Compound	Symmetry	Case	observed	Method	Heat of formation [eV atom⁻¹]
orthorhombic MgEuGe	Pnma	-	-	r2SCAN meta-GGA	-0.66
tetragonal InLiK2Sb2	P-4m2	-	-	DFT (PBE)	-0.51
tetragonal ZnGe5As2	P-4m2	-	-	r2SCAN+rVV10	-0.09
orthorhombic AuRb2P	Cmcm	-	-	r2SCAN+rVV10	-0.56
K2Ag2TiS4	P42/mcm	-	-	r2SCAN meta-GGA	-1.14
ilmenite-type calcium metastannate	-	-	-	r2SCAN+rVV10	-2.56
Lu2SnTe4	Pnma	-	-	r2SCAN+rVV10	-1.15
orthorhombic FeY4I4	Ibam	-	-	r2SCAN+rVV10	-0.96
orthorhombic BeZn2MgTe4	Pmn2_1	-	-	r2SCAN+rVV10	-0.62
triclinic CrFe2SbO6	P1	-	-	r2SCAN+U	-1.79
monoclinic CoF4 (cobalt(IV) fluoride)	P2_1/c	-	-	r2SCAN meta-GGA	-1.81
monoclinic Ag2Tl2SiS4	C2/c	-	-	r2SCAN+rVV10	-0.51
tetragonal Ir2EuP2	I4/mmm	-	-	r2SCAN meta-GGA	-0.96
rhombohedral Zr2Cu3F17	R-3m	-	-	r2SCAN meta-GGA	-2.69
tetragonal Ga2Pt2Ba	I4/mmm	no spin	-	r2SCAN meta-GGA	-0.83
monoclinic MnCuF4	P2_1/c	-	-	r2SCAN meta-GGA	-2.36
monoclinic IrPaSe4	P2/m	-	-	r2SCAN meta-GGA	-1.05
monoclinic CrMnGeO6	C2/m	-	-	r2SCAN+U	-1.93
orthorhombic BiSbSe3	Pnma	-	-	r2SCAN+D4	-0.36
orthorhombic strontium difluoride	-	-	SrF2 (Fm-3m): formation enthalpy = -289 kcal/mol (298 K)	r2SCAN0	-4.29
rhombohedral Cr2MnO7	R-3	-	-	r2SCAN+U	-1.75
PdVO4	I41md	-	-	r2SCAN+rVV10	-1.62
trigonal Mn4NBr5	P31m	-	-	r2SCAN+U+rVV10	-0.96
monoclinic NpCuFrTe3	P2_1/m	-	-	r2SCAN+rVV10	-0.95
trigonal Li7SiSb	P3m1	-	-	r2SCANh	-0.46
Pb2IF3	Cmcm	-	-	r2SCAN meta-GGA	-2.08
Mn2Ti Laves phase	-	-	formation enthalpy = -87 kJ/mol (give or take 0.023, at 298 K, by drop calorimetry)	DFT (PBEsol)	-0.27
orthorhombic CaBaLi2I6	Amm2	-	-	r2SCAN meta-GGA	-1.70
orthorhombic Al3ScY	Pmmn	-	-	r2SCAN meta-GGA	-0.28
Ca2VReO6	P21/c	-	-	r2SCAN+U	-2.69
tetragonal VTa4SiB2	I4/mcm	-	-	DFT (PBE)	-0.73
cubic Rb2BeF4 (rubidium fluoroberyllate)	Fd-3m	-	-	DFT (PBE)	-2.88